Calculated properties

[r2SCAN meta-GGA] Ca₂LaGaS₅ [#62]: average volume per atom = 23.4 Å3/atom
[r2SCAN+U] NiMnHTeO6 [P21]: average volume per atom = 9.9 Å3/atom
[r2SCAN+rVV10] Y₂Ge₂N₄Se [#147]: average volume per atom = 16.0 Å3/atom
[r2SCAN+rVV10] Cu3In2Sb4 [P-42m]: average volume per atom = 26.2 Å3/atom
[r2SCAN meta-GGA] Ti₂AuGa [#63]: average volume per atom = 16.3 Å3/atom
[r2SCAN+U] NiAu₂ZrO₄ [#6]: average volume per atom = 13.1 Å3/atom
[r2SCAN+rVV10] Ga₂SiTe₅ [#5]: average volume per atom = 32.4 Å3/atom
[r2SCAN meta-GGA] Tl₄TiO₄ [#11]: average volume per atom = 21.9 Å3/atom
[r2SCAN+U] CoPdZrO₆ [#13]: average volume per atom = 11.3 Å3/atom
[r2SCAN+rVV10] Ag2RhSiSe5 [I4/mmm]: average volume per atom = 24.2 Å3/atom
[r2SCAN meta-GGA] Sc₂ZrO₅ [#2], no spin: average volume per atom = 11.7 Å3/atom
[r2SCAN meta-GGA] NbCrPt₅ [#71]: average volume per atom = 15.2 Å3/atom
[r2SCAN+rVV10] Sc₂SnSiSe₆ [#2]: average volume per atom = 25.4 Å3/atom
[r2SCAN+U] AgNiFeSnO5 [Pca21]: average volume per atom = 12.2 Å3/atom
[r2SCAN+rVV10] CuC8 [Pmmm]: average volume per atom = 9.1 Å3/atom
[r2SCAN meta-GGA] Y₂Zr₂O₇ (yttrium zirconate) [#8]: average volume per atom = 13.0 Å3/atom
[r2SCAN meta-GGA] Gd₄O₅ [#105]: average volume per atom = 17.7 Å3/atom
[r2SCAN+rVV10] CaMoO₃ [#2]: average volume per atom = 12.2 Å3/atom [experiment: CaMoO3 (Pnma): volume 11.84 Å³/atom (diffraction)]
[r2SCAN meta-GGA] InTiN2 [P3]: average volume per atom = 12.5 Å3/atom
[r2SCAN+rVV10] As₄Te₄ICl₃ [#160]: average volume per atom = 28.8 Å3/atom
[r2SCAN meta-GGA] Fe2PdAl3 [Pmmm]: average volume per atom = 13.1 Å3/atom
[r2SCAN meta-GGA] Cs(O₂)₂Cl [#8]: average volume per atom = 22.8 Å3/atom [experiment: Cs(O2)2Cl (F-43m): volume 21.01 Å³/atom (diffraction)]
[r2SCAN+rVV10] Ir₂OS₃ [#10]: average volume per atom = 15.2 Å3/atom
[r2SCAN meta-GGA] W2RuC [P-6m2]: average volume per atom = 12.7 Å3/atom
[r2SCAN meta-GGA] LaAl₂ (lanthanum dialuminide) [#74]: average volume per atom = 25.7 Å3/atom
[r2SCAN meta-GGA] AlHfVO₆ [#13]: average volume per atom = 9.9 Å3/atom
[r2SCAN meta-GGA] Co₂GaAs [#187]: average volume per atom = 13.4 Å3/atom
[r2SCAN meta-GGA] Ni₄PtCu [#38]: average volume per atom = 11.6 Å3/atom
[r2SCAN+rVV10] NiSi₂S₅ [#62]: average volume per atom = 19.7 Å3/atom
[r2SCAN meta-GGA] GeRuO₄ [#12]: average volume per atom = 10.0 Å3/atom
[r2SCAN+rVV10] Sn₂MoTe₅ [#2]: average volume per atom = 30.0 Å3/atom
[r2SCAN+rVV10] SnSbTe [#164]: average volume per atom = 32.5 Å3/atom